First-principles data

| crystal | space group | system | method | result | expt. |
|---|---|---|---|---|---|
| tetragonal Sr3BN3 | No. 123 | - | r2SCAN meta-GGA | mass density 4.27 g/cm^3; energy above the convex hull of competing phases -43 meV per atom; cohesive energy Ec 4.82 eV/atom | - |
| orthorhombic AgHgSCl | No. 55 | - | HSE06 hybrid DFT | computed energy gap 2.3 eV | - |
| rhombohedral Ba2Mn2P2O | No. 166 | - | r2SCAN meta-GGA | mass density 4.91 g/cm^3; energy above the convex hull of competing phases 100 meV per atom; cohesive energy Ec 4.32 eV/atom; N(EF) 0.11 per eV per atom | - |
| tetragonal TaCo4P2 | No. 136 | - | r2SCAN meta-GGA | E_form -0.4 eV/atom | - |
| rhombohedral LiNO3 | No. 167 | - | r2SCANh | V/N 9 Å^3/atom | - |
| monoclinic Rb2Ba2O3 | No. 12 | - | r2SCAN+rVV10 | E_form -2.1 eV/atom | - |
| α-CdSO4 | - | - | r2SCAN meta-GGA | E_form -1.5 eV/atom | formation enthalpy = -926.17 kJ/mol, or -1.5999 eV/atom (298 K) |
| rhombohedral SiB13N | No. 160 | - | DFT (PBE) | E_form 0.0 eV/atom | - |
| tetragonal BaTc2Ge2 | No. 139 | - | r2SCAN meta-GGA | net magnetization 0.0 μ_B/atom | - |
| hexagonal ZrMoNi2Ga2 | No. 189 | - | DFT (PBE) | net magnetization 0.0 μ_B/atom | - |
| monoclinic Ca2CrSbO6 | No. 14 | - | r2SCAN+U+rVV10 | largest atomic magnetic moment 2.43 Bohr magnetons; spontaneous magnetization 0.31 T; ferromagnetic stabilization energy relative to the lowest competing magnetic order 2 meV per magnetic atom | ordered moment = 2.564 μB (for Cr, 2 K, neutron powder diffraction), saturation moment per atom = 0.236 μB (powder, 5 K, magnetometry) |
| monoclinic CsPdAgAs2 | No. 11 | - | r2SCAN meta-GGA | modulus of rigidity (G) 5 GPa; Young's modulus (Y) 13 GPa | - |
| monoclinic Mn4Al | No. 11 | - | r2SCAN meta-GGA | mass density 5.66 g/cm^3; energy above the convex hull of competing phases 15 meV per atom; cohesive energy Ec 3.43 eV/atom; N(EF) 0.54 per eV per atom | - |
| Ru2B3 | P63/mmc | - | r2SCAN meta-GGA | net magnetization 0.0 μ_B/atom | - |
| orthorhombic BeSiO3 | No. 39 | temperature: 1200 | PET-MAD corrected by r2SCAN | mean αL (300–1200 K) from MD with a DFT-corrected interatomic potential 9.6 ppm/K; max-to-min spread Δα of the lattice-parameter expansion coefficients between 300 and 1200 K in MD simulations using a DFT-corrected interatomic potential 12.0 ppm/K; magnitude of the average coefficient of linear thermal expansion between 300 and 1200 K 9.6 ppm/K | - |
| triclinic SiAs2O4F2 | No. 1 | - | DFT (PBE) | E_form -2.0 eV/atom | - |
| tetragonal Ni3Al4 | No. 123 | - | DFT (PBE) | E_form -0.6 eV/atom | - |
| monoclinic Al2O2ClF | No. 11 | - | HSE06 hybrid DFT | computed lowest direct bandgap 7.39 eV | - |
| rhombohedral Li4EuTe3 | No. 166 | - | DFT (PBE) | E_form -1.2 eV/atom | - |
| cubic LaB3C3 | No. 223 | ISPIN = 1 | DFT (PBE) | E_form -0.1 eV/atom | - |
| orthorhombic Li2MnO2 | No. 24 | - | HSE06 hybrid DFT | V/N 10 Å^3/atom | Li2MnO2 (P-3m1): volume = 9.38 Å³/atom (diffraction) |
| NiMnS2 | P3m1 | - | HSE06 hybrid DFT | computed lowest direct bandgap 2.53 eV | - |
| triclinic CsK2As7 | No. 2 | - | r2SCAN meta-GGA | computed lowest direct bandgap 1.90 eV | - |
| rhombohedral NiPtCl6 | No. 146 | - | r2SCAN+rVV10 | V/N 22 Å^3/atom | - |
| Li2CrCl4 | C2/c | - | a study of an altermagnet's splitting in HSE06 (with r2SCAN+U's k-mesh correction) | mean altermagnetic spin-splitting energy calculated with the HSE06 hybrid functional 0.008 eV | - |
| Tl2Hg3Se4 | C2/c | - | r2SCAN+rVV10 | mass density 8.83 g/cm^3; energy above the convex hull of competing phases -22 meV per atom; cohesive energy Ec 2.30 eV/atom | - |
| hexagonal TlCu(CO3)(OH) | No. 176 | - | r2SCAN+rVV10 | E_form -1.1 eV/atom | - |
| Mg8Mn3O11 | R-3m | - | r2SCAN+U | net magnetization 0.0 μ_B/atom | - |
| monoclinic Bi2MnO3F3 | No. 7 | - | r2SCAN+rVV10 | mass density 8.01 g/cm^3 | - |
| SrSO4 | I41/amd | - | HSE06 hybrid DFT | E_form -2.3 eV/atom | SrSO4 (Pnma): formation enthalpy = -1450 kJ/mol (at 298 K) |
| triclinic Mn4F11 | No. 2 | - | r2SCAN+U | E_form -2.8 eV/atom | - |
| monoclinic Cr4O11 | No. 12 | - | r2SCAN+U | largest atomic magnetic moment 0.70 Bohr magnetons; spontaneous magnetization 0.00 T; ferromagnetic stabilization energy relative to the lowest competing magnetic order -73 meV per magnetic atom | - |